DFT results

CaThOs₄P₄ (P4/mmm) by r2SCAN meta-GGA -> net magnetic moment 0.00 μB per atom
InVBr₃ (R3̄c) by r²SCAN+U+rVV10 -> density 4.80 g/cm³, energy above competing phases 75 meV/atom
FeCo₂Ir₂ (R3m) by r2SCAN meta-GGA -> net magnetic moment 1.59 μB per atom
BaFe₂Se₂S₂ (C2/m) by r2SCAN meta-GGA -> largest atomic moment 3.20 μB, magnetisation 0.00 T
ThIr₂Ge₂ (I4/mmm) by r2SCAN meta-GGA -> bulk modulus 181 GPa
Sc₃Zr₅Co₄Si₈ (Pmm2) by r2SCAN meta-GGA -> calculated band gap 0.00 eV
Mn2CoGe2 (Pnma) by r2SCAN meta-GGA -> density 7.31 g/cm³, energy above competing phases 31 meV/atom, cohesive energy 3.96 eV/atom, states at Fermi level 0.46 per eV per atom
Cs3NaLiF5 (Cm) by r²SCAN0 -> volume 19.9 Å³ per atom
Tm₃AlS₆ (R3) by r2SCAN meta-GGA -> formation energy -2.06 eV per atom
Gd₂MnC₂Br (Amm2) by r²SCAN+rVV10 -> formation energy -0.72 eV per atom
Na₂(HF₂)F₂ (P2/m) by r²SCAN+rVV10 (remark: the magnetic order is undecided) -> net magnetic moment 0.14 μB per atom
FePSe₃ (R3̄) by r²SCAN+rVV10 -> calculated band gap 0.72 eV [lab value: optical gap = 1.3 eV (at an unstated temperature, on a bulk crystal)]